Calculated properties

MACE-MPA-0+D3(BJ) (machine-learned potential) predicts that Ca3Sb2S4Te2 (space group R-3m) (-1.5% biaxial strain in the (0001) plane) has a mean atomic volume of 25.4 Å^3/atom.
PET-OMat-S (machine-learned potential) gives D023 Pd3In (+2% uniaxial deformation along [001]) a mean atomic volume of 16.5 Å^3/atom.
PBEsol gives CsKAuP (space group P21/m) a mean atomic volume of 30.4 Å^3/atom.
PET-OMAD-S (machine-learned potential) predicts that Mo2IrNi (space group Pmmm) has a mean atomic volume of 13.7 Å^3/atom.
PET-MAD-S 1.6 (machine-learned potential) predicts that Rb2CaCl2I2 (space group I4/mmm, tetragonal) ((001) biaxial strain, ε = +1%) has a mean atomic volume of 39.1 Å^3/atom.
PBEsol gives NaLi3Be2Te2S2 (space group Cm, monoclinic) a mean atomic volume of 18.9 Å^3/atom.
SevenNet-l3i5 (machine-learned potential) gives PbSnSeS (space group Pmm2, orthorhombic) ((100) biaxial strain, ε = +3%) a mean atomic volume of 28.9 Å^3/atom.
HSE06 gives stannite Cu2HgGeS4 (-0.75% uniaxial deformation along [110]) a mean atomic volume of 20.1 Å^3/atom. When unstrained Cu2HgGeS4 (I-42m) is measured, the volume is 19.84 Å³/atom (diffraction).
LDA gives Ni4InSb (space group C2/m, monoclinic) a mean atomic volume of 13.2 Å^3/atom.
PET-OMAD-S (machine-learned potential) predicts that Mg6Ga2N (space group Fm-3m) has a mean atomic volume of 17.6 Å^3/atom.
PET-OMAD-S (machine-learned potential) gives Hf4Ti4BiAsSb2 (space group Amm2, orthorhombic) a mean atomic volume of 19.3 Å^3/atom.
PET-MAD-S 1.6 (machine-learned potential) predicts that Hf4C3N (space group P4/mmm, tetragonal) has a mean atomic volume of 12.3 Å^3/atom.
PET-MAD-S 1.6 (machine-learned potential) predicts that MgRhN (space group P4_2/mmc, tetragonal) has a mean atomic volume of 13.3 Å^3/atom.
r2SCAN predicts that CTiV (space group P3m1, trigonal) (superlattice with a 3 + 3 repeat) has a mean atomic volume of 11.9 Å^3/atom.
HSE06 gives CsNbCl6 (cesium hexachloroniobate(V)) (space group R-3, rhombohedral) (at 4 GPa) a mean atomic volume of 25.3 Å^3/atom.
LDA gives In2Sb2S3Te3 (space group R-3m, rhombohedral) a mean atomic volume of 25.4 Å^3/atom.
r2SCAN gives TiAlC2 (space group P-6m2) a mean atomic volume of 11.7 Å^3/atom.
PBEsol predicts that TiSi3C4 (space group Amm2, orthorhombic) ((001) biaxial strain, ε = +2%) has a mean atomic volume of 11.2 Å^3/atom.
r2SCAN gives zinc-blende CdTe (space group F-43m) a mean atomic volume of 35.2 Å^3/atom. Experiment gives it a volume of 34.01 Å³/atom (diffraction).
HISS predicts that HfCu5Al4 (space group P4/mmm, tetragonal) has a mean atomic volume of 13.9 Å^3/atom.
r2SCAN predicts that NiAs-type scandium monotelluride (space group P6_3/mmc, hexagonal) ((11-20) biaxial strain, ε = +1%) has a mean atomic volume of 25.9 Å^3/atom.
PBEsol predicts that TiCoNiZn (space group F222) has a mean atomic volume of 11.9 Å^3/atom.
EAM (force field) predicts that Ta4NiCo (space group I422, tetragonal) (+1% uniaxial deformation along [001]) has a mean atomic volume of 15.6 Å^3/atom.
SevenNet-0+D3(BJ) (machine-learned potential) predicts that Sc4AlIn3O12 (space group P-1, triclinic) has a mean atomic volume of 11.4 Å^3/atom.
r2SCAN gives Pb3Zn2Te5 (space group I-4m2, tetragonal) a mean atomic volume of 38.8 Å^3/atom.
LDA gives CuCd2GaS4 (space group I-4, tetragonal) a mean atomic volume of 20.9 Å^3/atom.
PBEsol gives beta-boron oxide a mean atomic volume of 7.5 Å^3/atom. Measurements on B2O3 (P3121) find a volume of 9.05 Å³/atom (diffraction).
PBEsol gives SrInO3 (space group Pm-3m, cubic) a mean atomic volume of 14.2 Å^3/atom.
r2SCAN predicts that Fe8Ga (space group I4/mmm, tetragonal) has a mean atomic volume of 12.0 Å^3/atom.
MACE-MPA-0 (machine-learned potential) gives FeIn (space group P4/mmm) a mean atomic volume of 16.5 Å^3/atom.
PBEsol gives MnFe2Pt3 (space group P2/m, monoclinic) (remark: not the ground state) a mean atomic volume of 13.7 Å^3/atom.
LDA gives LuCuSi (space group P6_3mc, hexagonal) ((0001) biaxial strain, ε = +1%) a mean atomic volume of 16.3 Å^3/atom. Measurements on unstrained LuCuSi (P63/mmc) find a volume of 17.33 Å³/atom (diffraction).